With DFT-HSE06, we obtain for H4 Hg3 Sn1 in P-1, no. 2 a calculated VBM–CBM gap of 0.0 eV.
Calculations on Au1 Co1 Pd6 in P4/mmm, no. 123 with DFT-HSE06 yield a calculated VBM–CBM gap of 0.0 eV.
With DFT-HSE06, we obtain for Cu2NiSe4 in P-1 a calculated VBM–CBM gap of 0.0 eV.
Calculations on K2Zr(IO3)6 in R-3 with DFT-HSE06 yield a calculated VBM–CBM gap of 4.7 eV.
With DFT-HSE06, we obtain for Ba3Cu2As4 in C2/m a calculated VBM–CBM gap of 0.0 eV.
Calculations on C$_{13}$H$_{15}$IO$_{4}$ in P1, no. 1 with r2SCAN+rVV10 yield a calculated VBM–CBM gap of 3.8 eV.
Calculations on CuF$_{3}$ (copper(III) fluoride) in R-3c, no. 167 with DFT-HSE06 yield a calculated VBM–CBM gap of 3.7 eV.
With DFT-HSE06, we obtain for C$_{19}$H$_{16}$BrNO in P2$_{1}$, no. 4 a calculated VBM–CBM gap of 2.9 eV.
With r2SCAN+rVV10, we obtain for In1 P1 Sr1 in P3m1, no. 156 a calculated VBM–CBM gap of 0.8 eV.
With DFT-HSE06, we obtain for Bi1 In1 Se3 in Cmc2$_{1}$, no. 36 a calculated VBM–CBM gap of 1.5 eV. As measured, Bi1 In1 Se3 (alloy, R-3m) has a band gap of 0.85 eV (film, optical).
Calculations on Ni1 Se3 Sn1 Ti1 in P2$_{1}$/m, no. 11 with DFT-HSE06 yield a calculated VBM–CBM gap of 0.2 eV.
Calculations on Ga2 S1 Se1 Te1 in Cc, no. 9 with DFT-HSE06 yield a calculated VBM–CBM gap of 1.4 eV.